Calculated properties

ScPt₈P₂ [C2/m] by r2SCAN => magnetic moment 0.0 Bohr magnetons per atom
CaYCo₄ [F4̄3m] by r2SCAN+DMFT at 600 K with a fixed double counting => relative change in resistivity for a tenfold reduction in the assumed scattering rate 58 %
ilmenite-type CaSnO₃ by HSE06 => 300 K lattice thermal conductivity (LTC) along a from the Peierls–Boltzmann equation using HSE06 13.35 W m⁻¹ K⁻¹, HSE06-BTE κl ∥ b at room temperature 13.35 W m⁻¹ K⁻¹, c-axis κl at room temperature obtained by solving the BTE at the HSE06 level 9.14 W m⁻¹ K⁻¹, phonon mean-free-path at a normalised accumulated thermal conductivity of 0.5 at room temperature (Peierls–Boltzmann equation, HSE06) 67.1 nm, isotopically pure mean κL at room temperature (HSE06, BTE) 12.13 W m⁻¹ K⁻¹, four-phonon scattering rate normalized to the total rate for heat-carrying phonons at room temperature (BTE at the HSE06 level) 3.3 %; vs experimental value: CaSnO3 (Pnma): thermal conductivity = 0.0333 W/(cm K) (338.6 K, specimen density 5.08 g/cm3, 0.57% water absorption), thermal conductivity = 0.0327 W/(cm K) (318.7 K, specimen density 5.08 g/cm3, 0.57% water absorption)
CaAg4Al8 [I4/mmm], (100) surface by r2SCAN => surface energy γ 0.9 J/m^2
MgNiIr [P4₃22] by r2SCAN => electrical resistivity due to phonon scattering at room temperature along the least resistive direction 22.44 micro-ohm cm, maximum-to-minimum directional resistivity ratio 1.94, electrical resistivity due to phonon scattering at 77 K, calculated with Ziman's formula and the r2SCAN functional 4.21 micro-ohm cm, phonon-limited temperature coefficient of resistivity α (r2SCAN, 300 K) 0.362 % per K, Drude relaxation time at room temperature (r2SCAN) 15.0 fs, plasma energy ħω_p (r2SCAN) 3.49 eV
Ba₈In₂Ga [P1̄] by PBEsol => magnetic moment 0.0 Bohr magnetons per atom
Ag₂HgGeSe₄ [I4̄2m] by HSE06 => computed smallest direct band-gap energy Eg,dir 0.52 eV, D_calc 6.24 g/cc, decomposition energy ΔEd (compound minus competing phases) -5 meV per atom
BaCu₂GeS₄ [P3₁21] by HSE06 => computed band gap 2.4 eV; vs experimental value: band gap = 2.47 eV (powder)